RPBE gives pyrite iridium oxide(111) surface a DFT-RPBE OH adsorption energy of 0.33 eV, a DFT-RPBE OOH adsorption energy of 3.42 eV and an OH adsorption energy minus OOH adsorption energy using the RPBE functional of -3.1 eV. hybrid DFT (HSE06) predicts that MgGe2Te2 (space group P-3m1) has a calculated bandgap energy of 0.00 eV. DFT (r2SCAN) gives a neutral In vacancy in K7Sc2In7O16 (space group R3m) (In-rich) a formation enthalpy of -0.23 eV. DFT (r2SCAN) gives CaAlSiBO6 (space group C2) a calculated bandgap energy of 6.48 eV. DFT (r2SCAN) gives Co16Si15As (space group P1) a calculated bandgap energy of 0.00 eV. HSE06, as a correction to r2SCAN+rVV10 gives In(OH)2F(001) surface (space group P21) an ionisation potential at the HSE06 level of 10.04 eV and an electron affinity χ of the lowest-energy surface calculated with HSE06 of 5.58 eV. DFT (r2SCAN) predicts that Nd2Ti3O9 (space group Cm) (remark: 4f moments left out) has a magnetization M of 0.00 μB per atom. hybrid DFT (HSE06) gives KCuIr2S4 (space group P-3m1) a calculated lowest direct bandgap of 2.45 eV and a calculated Eg (with SOC) of 2.22 eV. DFT (r2SCAN) gives HfSn2O6(101) surface (space group Pmmm) a γ_surf of 1.78 J m⁻². r2SCAN+U gives ceria (cerium dioxide) (space group Fm-3m) a crystallographic density Dx of 7.11 g/cc. When it is measured, the density is 7.13 g/cm³ (cubic, polycrystal, 294 K). r2SCAN+rVV10 gives LiMg2GaTe4 (space group I-42m) a magnetization M of 0.00 μB per atom. DFT (r2SCAN) gives ThMg2P2 (space group P-3m1) a crystallographic density Dx of 5.33 g/cc, a ΔE vs. competing phases of 122 meV per atom, a cohesive energy of 4.21 eV/atom and an electronic DOS g(EF) of 0.40 per eV per atom. hybrid DFT (HSE06) predicts that CsTlMgSnO4 (space group P4/nmm) has a V/N of 17.2 Å3/atom. DFT (r2SCAN) gives Cs4NaSnWO3F9 (space group P3m1) a V/N of 18.8 Å3/atom. r2SCAN+rVV10 gives TlBi2(21-31) surface (space group P6/mmm) a γ_surf of 0.46 J m⁻². DFT (r2SCAN) predicts that lithium zirconium nitride (space group R-3m) has a calculated bandgap energy of 1.47 eV. DFT (LDA) gives TaPd3 (space group P63/mmc) a magnetization M of 0.00 μB per atom. r2SCAN+D4 predicts that Bi5Mo2O11Cl5 (space group P-1) has a magnetization M of 0.00 μB per atom. hybrid DFT (HSE06) gives silica (space group C2/m) a calculated lowest direct bandgap of 7.42 eV. Experimentally, SiO2 (P42/mnm) has an optical gap of 8.75 eV (single crystal, 290 K, optical absorption threshold). DFT (r2SCAN) gives Sc2Si2S7 (space group P21/c) an enthalpy of formation of -1.28 eV/atom. r2SCAN+rVV10 gives Ag7Hg4AlSn3TcTe8Se8 (space group P1) an enthalpy of formation of -0.18 eV/atom. DFT (r2SCAN) predicts that Zr2TeO7 (space group P21/c) has a crystallographic density Dx of 5.61 g/cc, a ΔE vs. competing phases of 71 meV per atom and a cohesive energy of 5.92 eV/atom. HSE06, as a correction to r2SCAN+rVV10 predicts that BiScO4(203) surface (space group P-1) has an ionisation potential at the HSE06 level of 7.68 eV and an electron affinity χ of the lowest-energy surface calculated with HSE06 of 5.24 eV. DFT (r2SCAN) predicts that Ti2ZnSb3 (space group P-4m2) has a bulk modulus of 94 GPa. DFT (r2SCAN) predicts that La2AlO3N (space group I4mm) has a shear modulus of 99 GPa and an E-modulus of 252 GPa. DFT (r2SCAN) gives MgWO4·H2O (space group C2/c) an enthalpy of formation of -2.08 eV/atom. DFT (r2SCAN) predicts that the (100) surface of Bi2Mg16Cd7Te23 (space group P1) (remark: may be polar) has a γ_surf of 0.33 J m⁻². DFT (r2SCAN) gives Ru14B9 (space group P63/mmc) a V/N of 10.9 Å3/atom. hybrid DFT (HSE06) predicts that Ba2YInO5 (space group Ima2) has a calculated lowest direct bandgap of 3.37 eV. G0W0 from r2SCAN predicts that scandia (space group R-3c) (start: r²SCAN) has a minimum direct G0W0 band gap (r2SCAN starting point) of 6.96 eV and an energy difference between the lowest direct and fundamental quasiparticle gaps (G₀W₀, r²SCAN starting point) of 0.14 eV. As measured, Sc2O3 (Ia-3) has a band gap of 5.9 eV (single crystal). hybrid DFT (HSE06) gives Mg38TeSe31S6 (space group P-6) a calculated bandgap energy of 3.34 eV. DFT (r2SCAN) predicts that RuRh3P3 (space group Pnma) has a bulk modulus of 213 GPa.